Task: estimate the optB86b-vdW+SOC result for the (1 1 0) facet of Ir-Co-Ni-Al compound IrCo<sub>2</sub>Ni<sub>2</sub>Al<sub>5</sub> (space group P4mm) (film thickness 4.1 Å) (remark: doubtful).
Answer: density of states within about 0.2 eV of the Fermi level 0.914 states/eV per atom

Task: estimate the HSE06 result for the (0 1 0) facet of indium gallium aluminum arsenide (In<sub>2</sub>GaAl<sub>2</sub>As<sub>5</sub>) (space group Imm2) (film thickness 6.2 Å).
Answer: surface energy 0.71 J/m²

Experimentally, CeRhIn5 (P4/mmm) has an ordered moment of 0.59 μB (tetragonal HoCoGa5-type, single crystal, for Ce, neutron diffraction refinement).
Q: What does vdW-DF2 give for the Ce-Rh-In compound CeRhIn<sub>5</sub> (space group P4/mmm)?
A: The density of states within about 0.4 eV of the Fermi level is 0.972 states/eV per atom, the spin polarisation near the Fermi level is 39.49 % and the largest spin moment on one atom is 0.738 μB.

Task: estimate the MACE-MPA-0 (machine-learned potential) result for a neutral Nb vacancy (site 1 of 2) in Ti4TaNb3C8 (space group C2/m) (48-atom cell, from the pure elements).
Answer: defect formation energy 5.89 eV

Q: What does PBEsol give for a (11-20) film of Sm2CN2O2 (about 10 Å thick)?
A: The density of states within about 0.2 eV of the Fermi level is 1.887 states/eV per atom, the spin polarisation near the Fermi level is 100 % and the largest spin moment on one atom is 4.950 μB.

Task: estimate the PBEsol result for DyAu2Al2 (space group P4/nmm).
Answer: energy of formation -0.74 eV per atom

Q: What does B3PW91 give for Cd3ZnSSe3 (space group Amm2)?
A: The theoretical band gap is 1.81 eV.

Q: What does LDA give for a neutral germanium-on-tin antisite defect (3-fold site) in SnGe<sub>3</sub>S<sub>2</sub>Se<sub>2</sub> (space group Cm) (32-atom host supercell, chemical potentials taken from the elemental phases) (remark: doubtful: it includes the strain energy of another functional's geometry)?
A: The defect formation energy is 0.56 eV.

Q: What does EAM (force field) give for the Ag-Au-Al compound Ag<sub>3</sub>AuAl<sub>2</sub> (space group Amm2)?
A: The highest zone-centre vibration of the computed cell is 233.4 cm⁻¹ and the energy of mixing from Au2Al and Ag2Al in the I4/mmm structure is -0.958 meV/atom.

Q: What does SCAN+rVV10 give for the (1 1 0) facet of Mg-La-Zn compound MgLa<sub>2</sub>Zn (space group Fm-3m) (film thickness 13.4 Å)?
A: The work function is 3.40 eV.

Task: estimate the PBEsol+SOC result for the Mn-Ir compound MnIr<sub>4</sub> (space group I4/m) (remark: not the ground state).
Answer: density of states within about 0.2 eV of the Fermi level 1.004 states/eV per atom, largest spin moment on one atom 2.745 μB and largest orbital moment on one atom, in size 0.136 μB

Q: What does HSE06 give for sodium rhenium iodide (Na<sub>2</sub>ReI<sub>6</sub>) (space group P-31m) (remark: not the ground state)?
A: The largest spin moment on one atom is 2.304 μB.

Task: estimate the HSE06 result for the (0 1 0) facet of cesium gold copper selenide (Cs<sub>2</sub>AuCuSe<sub>2</sub>) (space group C2/m) (film thickness 10.8 Å).
Answer: theoretical band gap 1.82 eV

Q: What does MACE-MPA-0 (machine-learned potential) give for Ba2Ga3Ge (space group P6/mmm)?
A: The elastic Debye temperature is 235.9 K.

Task: estimate the PBEsol result for Cd2Zn3Se2Te3 (space group Cm).
Answer: energy of formation -0.47 eV per atom

Task: estimate the r2SCAN+SOC result for a germanium substitutional on bismuth (next to 6 Hf) in hafnium titanium bismuth phosphide (Hf<sub>3</sub>TiBi<sub>2</sub>P<sub>2</sub>) (space group P3m1) (substituted fraction x = 1/8) (remark: doubtful: it includes the strain energy of another functional's geometry).
Answer: substitution energy -0.28 eV

Task: estimate the TASK result for a magnesium substitutional on sodium (site 1 of 2) in potassium sodium lanthanum chloride (KNa<sub>2</sub>LaCl<sub>6</sub>) (space group R3) (substituted fraction x = 1/6).
Answer: net spin moment of the cell 0.937 μB and largest spin moment on one atom 0.466 μB

Task: estimate the r2SCAN+SOC result for the (100) surface of CaGa3Al (space group I4mm) (10.8 Å film) (remark: doubtful: it includes the strain energy of another functional's geometry).
Answer: surface energy 0.75 J/m²

Q: What does PBEsol give for F substituting for O (site 1 of 3) in CaSeO4 (space group Cmce) (1 in 16)?
A: The net spin moment of the cell is 1 μB and the largest spin moment on one atom is 0.184 μB.

Q: What does PBEsol give for the (1 1 0) facet of Mn-Cu-Ga compound MnCu<sub>2</sub>Ga (space group Fm-3m) (film thickness 6.2 Å)?
A: The net moment is 0.96 μB per atom.

Task: estimate the HSE06 result for indium gallium nitride (In<sub>5</sub>Ga<sub>3</sub>N<sub>8</sub>) (space group Pm).
Answer: theoretical widest gap near the Fermi level 1.276 eV and theoretical gap between filled and empty levels 1.276 eV

Task: estimate the HSE06 result for the (1 1 0) facet of W-Pd-Cu compound WPd<sub>3</sub>Cu<sub>2</sub> (space group P4/mmm) (film thickness 7.8 Å) (remark: doubtful).
Answer: density of states within about 0.2 eV of the Fermi level 0.490 states/eV per atom

Q: What does r2SCAN+SOC give for a strontium substitutional on barium in Ba-Zn compound BaZn<sub>2</sub> (space group Imma) (substituted fraction x = 1/8)?
A: The density of states within about 0.4 eV of the Fermi level is 0.627 states/eV per atom.

Task: estimate the MVS result for a germanium substitutional on magnesium in magnesium tetraboride (space group Pnma) (substituted fraction x = 1/8).
Answer: theoretical widest gap near the Fermi level 0.236 eV and theoretical gap between filled and empty levels 0.236 eV

Task: estimate the r2SCAN result for MgGa<sub>2</sub>Se<sub>2</sub>Te<sub>2</sub> (space group P1).
Answer: hole mass (harmonic mean over directions) 0.632 m_e, shear modulus (Hill average) 18.61 GPa, Young's modulus (Hill average) 47.09 GPa, Poisson's ratio (Hill average) 0.265, longitudinal speed of sound in a polycrystal 3.516 km/s and transverse speed of sound in a polycrystal 1.988 km/s

Task: estimate the r2SCAN result for a neutral tin-on-palladium antisite defect in Pd-Cu-Sn compound Pd<sub>2</sub>CuSn (space group P4/mmm) (32-atom host supercell, chemical potentials taken from the elemental phases) (remark: doubtful).
Answer: defect formation energy 2.00 eV

Task: estimate the optB88-vdW result for the Ti-Cu compound TiCu<sub>5</sub> (space group F-43m).
Answer: energy of formation -0.01 eV per atom

Task: estimate the HSE06 result for the (1 1 0) facet of Ta-Au-Cu compound TaAu<sub>2</sub>Cu (space group P4/mmm) (film thickness 8.2 Å).
Answer: theoretical band gap 0.00 eV

Task: estimate the vdW-DF3-opt2 result for the (001) surface of Zr8Cu (space group I4/mmm) (6.3 Å film).
Answer: theoretical band gap 0.00 eV

Task: estimate the PBEsol result for the Sr-Ca-Zn compound Sr<sub>5</sub>CaZn<sub>4</sub> (space group P4/mmm).
Answer: density of states within about 0.2 eV of the Fermi level 0.775 states/eV per atom

Task: estimate the LDA result for ZrSnS<sub>2</sub>Te<sub>2</sub> (space group P3m1).
Answer: density of states within about 0.4 eV of the Fermi level 0.382 states/eV per atom

Task: estimate the LDA result for a neutral mercury-on-cadmium antisite defect (site 1 of 2) in cadmium mercury zinc selenide (Cd<sub>2</sub>HgZn<sub>3</sub>Se<sub>6</sub>) (space group Cm) (36-atom host supercell, chemical potentials taken from the elemental phases) (remark: doubtful: it includes the strain energy of another functional's geometry).
Answer: defect formation energy 0.67 eV